compound & symmetry & case & theory & remark & result & measured \\
\hline
ordered Ga$_{0.25}$Al$_{0.75}$N & Cm & Cd dopant on a Ga site (Cd$_{\mathrm{Ga}}$) (site 1 of 2), 1 in 4 & HSEsol & - & calculated largest gap near E$_{F}$ 3.027 eV; calculated HOMO-LUMO gap 0.235 eV; net spin magnetic moment per cell 1 μ_B; highest spin magnetic moment among all atomic sites 0.252 μ_B & Ga0.25Al0.75N (alloy, wurtzite, P63mc): band gap = 5.25 eV (film, 300 K, deep-UV photoluminescence) \\
Mo2S3Se & P3m1 & - & GFN1-xTB (tight binding) & doubtful: it relaxed to a cell whose proportions differ from the given one's by over 8% & calculated largest gap near E$_{F}$ 0.751 eV; calculated HOMO-LUMO gap 0.751 eV & Mo2S3Se (alloy, P63/mmc): optical gap = 1.79 eV (1 layer, photoluminescence) \\
Al$_{3}$AsP$_{2}$ & P1 & Se dopant on an As site (Se$_{\mathrm{As}}$) (site 1 of 2), 1 in 4 & r²SCANh & - & calculated largest gap near E$_{F}$ 1.898 eV; calculated HOMO-LUMO gap 0.000 eV & - \\
MoN$_{2}$ (molybdenum dinitride) & P6$_{3}$/mmc & Nb dopant on a Mo site (Nb$_{\mathrm{Mo}}$), 1 in 8 & DFT (PBE) & - & calculated largest gap near E$_{F}$ 0.855 eV; calculated HOMO-LUMO gap 0.000 eV & - \\
GaIn$_{2}$O$_{6}$Sc & R3 & Hg dopant on an In site (Hg$_{\mathrm{In}}$) (site 2 of 2), 1 in 8 & HSE06+D3(BJ) & - & calculated largest gap near E$_{F}$ 2.861 eV; calculated HOMO-LUMO gap 0.000 eV; net spin magnetic moment per cell 1 μ_B; highest spin magnetic moment among all atomic sites 0.151 μ_B & - \\
Al$_{3}$As$_{3}$In$_{2}$P$_{2}$ & Cm & - & HSE06@PBE & - & calculated largest gap near E$_{F}$ 1.540 eV; calculated HOMO-LUMO gap 1.540 eV & - \\
S$_{2}$Se$_{2}$SiSn & C2 & neutral Si antisite on the Sn site (Si$_{\mathrm{Sn}}$), under +3% of biaxial strain in the (001) plane ({110} on the underlying tetragonal axes), 30-atom cell & HSE06@PBE & - & calculated largest gap near E$_{F}$ 2.732 eV; calculated HOMO-LUMO gap 2.732 eV & - \\
CdHgMg$_{2}$Te$_{4}$ & Pm & neutral Te antisite on the Hg site (Te$_{\mathrm{Hg}}$), 32-atom cell & DFT (r2SCAN) & - & calculated largest gap near E$_{F}$ 0.940 eV; calculated HOMO-LUMO gap 0.940 eV & - \\